formula & space group & system & theory & result & experiment \\
\hline
tin dioxide(0001) slab & P3221 & 10.4 Å thick & PBE+D3(BJ) & ionization energy 7.30 eV & SnO2 (rutile, P42/mnm): ionisation energy = 8.5 eV \\
O12P3Sr5 & P-1 & - & PBE & near-Fermi-level density of states (DOS, window half-width ≈ 0.4 eV) 0.096 states/eV per atom & - \\
AgCuLa2Sb4 & P-4m2 & neutral antimony-site vacancy (site 2 of 3), 32-atom cell, μi = μi(pure element) & SevenNet-0 (machine-learned potential) & energy of formation 0.93 eV & - \\
2H-AlAuO2(11-20) slab & P63/mmc & 4.4 Å thick & MACE-MPA-0 (machine-learned potential) & γ_surf 1.24 J/m² & - \\
chalcopyrite silver indium selenide & I-42d & - & PBE & lattice parameter along the a axis 6.196 Å; c-axis length 12.07 Å; density ρ 5.454 g/cm3; mean nearest-neighbour distance 2.654 Å; average bond length from Se to its 4 closest atoms 2.660 Å & a = 6.102, c = 11.69 Å (chalcopyrite, 298 K), density = 5.81 g/cm³ (chalcopyrite, X-ray) \\
AsIn5P4(100) slab & Imm2 & 8.5 Å thick & PBE & ionization energy 5.16 eV & - \\
CuGaSSe(010) slab & Cc & 7.7 Å thick & LDA & EA 4.19 eV & - \\
cubic strontium stannate & Pm-3m & - & revPBE & isotropic shear modulus μ (Hill approximation) 88.08 GPa; Hill-averaged Young's modulus 214.8 GPa; C11 262.7 GPa; C12 60.07 GPa; C44 80.21 GPa; Poisson's ratio (Voigt–Reuss–Hill average) 0.220 & - \\